DFT results

crystal; symmetry; functional; remark; formation enthalpy [eV atom⁻¹]; lab value
Ti6PdAu; Pm-3; DFT (PBEsol); -; -0.39; -
ordered PbGe1.5Si1.5; Pm, no. 6; PET-OMAD-S (machine-learned potential); -; 0.23; -
MgNi2Ga; P4/mmm; DFT (PBEsol); -; -0.32; -
TaMoN; P4/nmm, no. 129; hybrid DFT (HSE06); -; -0.86; -
Y4Hf3ZrPb4; C2/m, no. 12; hybrid DFT (HSE06); -; -0.44; -
MnFeB2; Amm2, no. 38; DFT (PBEsol); -; -0.51; -
Ti2TaBi; P4/mmm; hybrid DFT (HSE06); doubtful: it includes the strain energy of another functional's geometry; -0.13; -
Al2Pt; I4/mcm, no. 140; r2SCAN+rVV10; -; -0.69; Al2Pt (Fm-3m): formation enthalpy = -252 kJ/mol (quoted from the de Boer and Pretorius compilations)
AgCdAlSe3; Cm; r2SCAN+D3(BJ)-ATM; -; -0.70; -
Rb2CdZn2O4; C2/m, no. 12; DFT (r2SCAN); -; -1.44; -
BaMoO4; I41/amd, no. 141; r2SCAN+rVV10; -; -2.74; BaMoO4 (I41/a): formation enthalpy = -368.5 kcal/mol (298 K)
Al7P4Sb3; R3m, no. 160; r2SCAN+D3(BJ)-ATM+SOC; doubtful: it includes the strain energy of another functional's geometry; -0.43; -
Ba2AuInO4; P4/mmm, no. 123; hybrid DFT (HSE06); doubtful: it includes the strain energy of another functional's geometry; -1.95; -
CaGeP2; I-42d; SevenNet-0 (machine-learned potential); -; -0.54; -
Pb4SSeTe2; P3m1; SevenNet-l3i5 (machine-learned potential); -; -0.36; -
RhNi2Co3; P4/mmm, no. 123; DFT (LDA); doubtful: it includes the strain energy of another functional's geometry; 0.11; -
Ge2SSeTe2; P3m1, no. 156; rVV10; -; -0.04; -
ordered ZnS0.2Te0.8; R3m, no. 160; PET-MAD-S 1.6 (machine-learned potential); -; -0.63; -
Cd4HgTe5; I-4m2; PET-OMat-S (machine-learned potential); -; -0.40; -
Hf5TiMo2Ga4; Cm, no. 8; DFT (PBEsol); -; -0.42; -
Fr2RbH3; I4/mmm, no. 139; DFT (PBEsol); -; -0.13; -
Re3S5Te; Cm, no. 8; DFT (LDA); doubtful: it includes the strain energy of another functional's geometry; -0.42; -
CsNaCdO2; C2/m, no. 12; rev-vdW-DF2; doubtful: it includes the strain energy of another functional's geometry; -1.29; -
Cu2Pt3; P-3m1, no. 164; rSCAN; -; 0.11; -
Cu2InAlS3Se; P1; hybrid DFT (HSE06); -; -0.78; -
Ca3Ir2Au; P4/mmm, no. 123; rMS-RPBEl; doubtful: it includes the strain energy of another functional's geometry; -0.11; -
Ba2MgS2Br2; I4/mmm, no. 139; DFT (PBEsol); -; -2.05; -
V3MoSi2Ge2; Pmm2, no. 25; DFT (PBEsol); -; -0.27; -
ZrV2N; P4/nmm, no. 129; AM05; doubtful: it includes the strain energy of another functional's geometry; -1.01; -
In3PAsSb; C2221, no. 20; mBEEF; -; -0.26; -
Nb2W2CN3; Pm; SevenNet-l3i5 (machine-learned potential); -; -0.53; -
hexagonal NiS; -; hybrid DFT (HSE06); -; -0.26; formation enthalpy = -92.8 kJ/mol (NiAs type, 298 K)